Measurements on ZnO (P63mc) find an electronic permittivity of 3.75 (wurtzite). Within GGA-PBE, wurtzite ZnO in P6$_{3}$mc, no. 186 (remark: doubtful) is found to have a relative permittivity ε$_{r}$ (electronic contribution, averaged over directions) of 5.494.
Within GGA-PBEsol, VFeSb in F-43m is found to have a calculated smallest direct gap of 0.892 eV.
Within GGA-PBEsol, TaOTe in Cmmm, no. 65 is found to have a D(E) averaged from about 0.2 eV below to about 0.2 eV above E$_{F}$ of 0.644 states/eV per atom.
As measured, SnO2 (P42/mnm) has a volume of 11.91 Å³/atom (diffraction). Within optB88-vdW, SnO2 in P42/nmc is found to have a cell volume per atom of 12.2 Å3/atom.
Within r²SCAN, Ge$_{2}$SeTe in P4/mmm, no. 123 (2 GPa) is found to have a lattice parameter a of 4.061 Å, a unit cell dimension c of 5.744 Å, a D$_{calc}$ of 6.168 g cm⁻³, an average nearest-neighbor distance of 2.871 Å, a minimum first-shell distance around Te of 2.871 Å and a d$_{max}$ from Te to its first coordination shell of 2.872 Å.
Within SevenNet-0 (machine-learned potential), NiPdSi$_{2}$ in P2$_{1}$/m, no. 11 is found to have a cell volume per atom of 13.7 Å3/atom.
Within GLLB-SC, Ba2ZrTiO6 in P4/mmm (+1% uniaxial strain along [001]) is found to have a conduction-band effective mass of 0.85 m₀.
Hf5TiN6 in C2/m was studied in LAK, where its calculated bandgap equals 0.00 eV.
Within GGA-PBE, Si$_{2}$GeC in Cm, no. 8 (16 GPa) is found to have a D(E) averaged from about 0.2 eV below to about 0.2 eV above E$_{F}$ of 0.176 states/eV per atom.
Within LDA, YSc2Ga3N6 in C2 (remark: doubtful: it includes the strain energy of another functional's geometry) is found to have a formation enthalpy of -1.25 eV atom⁻¹.
In the lab, NiSi (Pnma) at ambient pressure shows a volume of 12.09 Å³/atom (diffraction). MnP-type NiSi in Pnma (at 6 GPa) was studied in r²SCAN, where its cell volume per atom equals 11.5 Å3/atom.
As measured, SrRuO3 (perovskite) at ambient pressure has a saturation moment per atom of 0.32 μB (approximate, ground state). cubic perovskite SrRuO$_{3}$ (10 GPa) was studied in LDA, where its net magnetic moment μ equals 0.00 μB/atom.
Within MACE-MPA-0 (machine-learned potential), Hf$_{3}$ZrO$_{8}$ in P$\bar{4}$m2, no. 115 (12 GPa) is found to have a cell volume per atom of 10.7 Å3/atom.
HfNbO4 in #31 was studied in vdW-DF2 (remark: doubtful: it includes the strain energy of another functional's geometry), where its formation enthalpy equals -3.22 eV atom⁻¹.
InAlAsP in Pmm2, no. 25 (+2% strain applied along the [100] axis) was studied in PBE0@PBE, where its calculated bandgap equals 2.27 eV.
Within PET-OMat-S (machine-learned potential), MoCrB$_{8}$ in C2/m, no. 12 is found to have a cell volume per atom of 8.0 Å3/atom.
Within rVV10, MoReSe$_{4}$ in P$\bar{6}$m2, no. 187 is found to have a cell volume per atom of 21.5 Å3/atom.
Within GGA-PBEsol, MnGe in P2$_{1}$3, no. 198 (ε$_{biax}$ = -0.75% in the (001) plane) is found to have a D$_{calc}$ of 8.345 g cm⁻³, an average nearest-neighbor distance of 2.379 Å, a minimum first-shell distance around Ge of 2.379 Å, a d$_{max}$ from Ge to its first coordination shell of 2.899 Å and a lattice strain perpendicular to the (001) planes of 0.439 %.
Within PW91, L12 AuAg3 in Pm-3m is found to have a B$_{0}$ of 98 GPa.
WAl$_{3}$ in I4/mmm, no. 139 was studied in WC, where its D(E) averaged from about 0.2 eV below to about 0.2 eV above E$_{F}$ equals 0.686 states/eV per atom and its mean magnitude of the group velocity on the Fermi surface equals 3.690 10⁵ m/s.
Within GGA-PBE, ZnGeCS in Pmm2, no. 25 is found to have a cell volume per atom of 16.2 Å3/atom.
Within PET-OMat-S (machine-learned potential), Fe7Co5Ni2 in P2/m (remark: without LO-TO splitting) is found to have a maximum zone-center phonon frequency (no LO-TO splitting) of 284 cm-1.
Within GGA-PBEsol, CaAgGaSb$_{2}$ in P3m1, no. 156 (+2% (0001) biaxial strain, out-of-plane dimension fixed) is found to have an average nearest-neighbor distance of 2.815 Å, a minimum first-shell distance around Ca of 3.157 Å and a d$_{max}$ from Ca to its first coordination shell of 4.001 Å.
In experiments on Sr2Si (Pnma), the volume is 33.35 Å³/atom (diffraction). orthorhombic Sr$_{2}$Si was studied in GGA-PBE, where its cell volume per atom equals 33.5 Å3/atom.